DFT results

According to DFT-PBE, lead cadmium tin telluride (Pb3CdSn2Te6) (Amm2) (-2% isotropic strain within the (100) plane) (remark: doubtful) has an electronic DOS in a window of about ±0.4 eV centered on the Fermi energy of 0.116 states/eV per atom.
According to DFT-PBE, Si3C (P3m1) (pressure: 1.5 GPa) has an electronic DOS in a window of about ±0.4 eV centered on the Fermi energy of 0.245 states/eV per atom.
According to DFT-PBEsol, TiV2NbO8 (Cmm2) (-2% uniaxial strain along [001]) has an electronic DOS in a window of about ±0.4 eV centered on the Fermi energy of 0.393 states/eV per atom, a spin polarization ratio near the Fermi energy of 77.29 %, a highest spin magnetic moment among all atomic sites of 1.028 μ_B, an E(ε) − E(0) of 4.028 meV per atom and a σ (uniaxial, tension positive) of -6.168 GPa.
According to DFT (LDA), cobalt nickel tin sulfide (Co3Ni3Sn4S4) (Cm) (-0.8% isotropic strain within the (001) plane) has an electronic DOS in a window of about ±0.4 eV centered on the Fermi energy of 0.633 states/eV per atom.
At the DFT-PBEsol level, TiVO4 (P-421m) (+0.5% biaxial strain in the (001) plane) shows an electronic DOS in a window of about ±0.4 eV centered on the Fermi energy of 0.396 states/eV per atom, a spin polarization ratio near the Fermi energy of 80.52 %, a highest spin magnetic moment among all atomic sites of 0.922 μ_B, an E(ε) − E(0) of 0.496 meV per atom and a mean in-plane normal stress in the tension-positive convention of 1.928 GPa.
According to DFT-PBEsol, tantalum carbide (Ta6C5) (C2/m) has an electronic DOS in a window of about ±0.4 eV centered on the Fermi energy of 0.316 states/eV per atom.
According to SCAN, B2 MnPd (Pm-3m) (+0.5% isotropic strain within the (001) plane) has an electronic DOS in a window of about ±0.4 eV centered on the Fermi energy of 0.467 states/eV per atom.
According to DFT-PBE, GeSiCSn (P3m1) has an electronic DOS in a window of about ±0.4 eV centered on the Fermi energy of 0.172 states/eV per atom.
At the DFT (r2SCAN) level, TaW2SnSe3S5 (P3m1) shows an electronic DOS in a window of about ±0.4 eV centered on the Fermi energy of 0.305 states/eV per atom.
According to DFT (LDA), ordered SnS0.5Se1.5 (P-3m1) has an electronic DOS in a window of about ±0.4 eV centered on the Fermi energy of 0.412 states/eV per atom.
At the revTPSS level, Pd5In3 intermetallic (Pbam) shows an electronic DOS in a window of about ±0.4 eV centered on the Fermi energy of 0.344 states/eV per atom.
According to DFT (r2SCAN), ruthenium manganese oxide (RuMnO4) (Pmmm) has an electronic DOS in a window of about ±0.4 eV centered on the Fermi energy of 0.318 states/eV per atom, a spin polarization ratio near the Fermi energy of 6.99 % and a highest spin magnetic moment among all atomic sites of 2.848 μ_B.
At the DFT (r2SCAN) level, LuMn6Sn6 intermetallic (P6/mmm) (with the lattice vectors of LuRe6Sn6) shows an electronic DOS in a window of about ±0.4 eV centered on the Fermi energy of 0.661 states/eV per atom, a spin polarization ratio near the Fermi energy of -42.21 % and a highest spin magnetic moment among all atomic sites of 3.465 μ_B. Measurements on unstrained LuMn6Sn6 (P6/mmm) find an ordered moment of 2.15 μB (for Mn, 2 K, neutron diffraction).
According to DFT-PBE, Zr4S2Se3Te3 (P3m1) has an electronic DOS in a window of about ±0.4 eV centered on the Fermi energy of 0.437 states/eV per atom.
At the DFT-PBEsol level, hafnium molybdenum nitride (HfMoN2) (P4/mmm) shows an electronic DOS in a window of about ±0.4 eV centered on the Fermi energy of 0.562 states/eV per atom.
At the DFT (LDA) level, WSi3C4 (P3m1) (remark: doubtful: the average over energy may be far from the value at the Fermi level itself, and can even change the other way) shows an electronic DOS in a window of about ±0.4 eV centered on the Fermi energy of 0.195 states/eV per atom.
At the PBE+rVV10L+U level, Tl2Pb2CrO6 (I4/mmm) (on the lattice of Tl2Pb2CuO6) shows an electronic DOS in a window of about ±0.4 eV centered on the Fermi energy of 0.438 states/eV per atom, a spin polarization ratio near the Fermi energy of 31.08 % and a highest spin magnetic moment among all atomic sites of 2.286 μ_B.
At the SCAN level, magnesium cobalt silicide (MgCo6Si6) (P6/mmm) shows an electronic DOS in a window of about ±0.4 eV centered on the Fermi energy of 0.388 states/eV per atom.
At the DFT-PBE level, hafnium cobalt germanide (Hf4Co7Ge6) (Im-3m) shows an electronic DOS in a window of about ±0.4 eV centered on the Fermi energy of 0.477 states/eV per atom.
At the DFT-PBE level, Hf2TiTaO8 (P2/m) shows an electronic DOS in a window of about ±0.4 eV centered on the Fermi energy of 0.289 states/eV per atom, a spin polarization ratio near the Fermi energy of 50.85 % and a highest spin magnetic moment among all atomic sites of 0.482 μ_B.
At the DFT-PBEsol level, zirconium chromium nitride (Zr4Cr3N7) (C2/m) (-1% strain applied along the [100] axis) shows an electronic DOS in a window of about ±0.4 eV centered on the Fermi energy of 0.350 states/eV per atom, a spin polarization ratio near the Fermi energy of -0.92 %, a highest spin magnetic moment among all atomic sites of 2.556 μ_B, an E(ε) − E(0) of 1.397 meV per atom and a σ (uniaxial, tension positive) of -4.106 GPa.
At the DFT (LDA) level, Ti2NbN3 (Pmmm) shows an electronic DOS in a window of about ±0.4 eV centered on the Fermi energy of 0.441 states/eV per atom.
At the DFT (r2SCAN) level, Ti2Ni (Fd-3m) (remark: doubtful: the average over energy may be far from the value at the Fermi level itself, and can even change the other way) shows an electronic DOS in a window of about ±0.4 eV centered on the Fermi energy of 1.223 states/eV per atom.
At the DFT (r2SCAN) level, platinum silicide (Pt6Si5) (P21/m) (-1% strain applied along the [010] axis) shows an electronic DOS in a window of about ±0.4 eV centered on the Fermi energy of 0.149 states/eV per atom, an E(ε) − E(0) of 0.679 meV per atom and a σ (uniaxial, tension positive) of -1.511 GPa.
At the DFT (r2SCAN) level, Fe9CoPt2 intermetallic (P2/m) shows an electronic DOS in a window of about ±0.4 eV centered on the Fermi energy of 0.512 states/eV per atom, a spin polarization ratio near the Fermi energy of -50.22 % and a highest spin magnetic moment among all atomic sites of 3.032 μ_B.
According to PBE+D3(BJ), Sr3Fe2O5Br2 (I4/mmm) (remark: not the ground state) has an electronic DOS in a window of about ±0.4 eV centered on the Fermi energy of 0.329 states/eV per atom, a spin polarization ratio near the Fermi energy of -25.59 % and a highest spin magnetic moment among all atomic sites of 3.011 μ_B. In experiments on it, the ordered moment is 4.07 μB (for Fe, 2 K, neutron powder diffraction).
At the DFT (LDA) level, IrRh2Al3 intermetallic (C2/m) (-1.2% isotropic strain within the (001) plane) (remark: doubtful: the average over energy may be far from the value at the Fermi level itself, and can even change the other way) shows an electronic DOS in a window of about ±0.4 eV centered on the Fermi energy of 0.278 states/eV per atom.
At the DFT (LDA) level, Be12Fe intermetallic (I4/mmm) (with the lattice vectors of Be12Ti) shows an electronic DOS in a window of about ±0.4 eV centered on the Fermi energy of 0.231 states/eV per atom and a highest spin magnetic moment among all atomic sites of 0.000 μ_B.
According to DFT-PBEsol, Mn4InAlB4 (Cmmm) (spins ferromagnetic) has an electronic DOS in a window of about ±0.4 eV centered on the Fermi energy of 0.685 states/eV per atom, a spin polarization ratio near the Fermi energy of 6.83 % and a highest spin magnetic moment among all atomic sites of 0.276 μ_B.
According to PBE+D3(BJ), tungsten vanadium sulfide (WVS4) (P-3m1) has an electronic DOS in a window of about ±0.4 eV centered on the Fermi energy of 0.279 states/eV per atom, a spin polarization ratio near the Fermi energy of -18.46 % and a highest spin magnetic moment among all atomic sites of 0.714 μ_B.
According to DFT (r2SCAN), Mo2Ni3P (P63/mmc) (-2.25% biaxial strain in the (10-10) plane) has an electronic DOS in a window of about ±0.4 eV centered on the Fermi energy of 0.777 states/eV per atom.
At the DFT (LDA) level, a sheet of AuF2 shows an electronic DOS in a window of about ±0.4 eV centered on the Fermi energy of 0.497 states/eV per atom.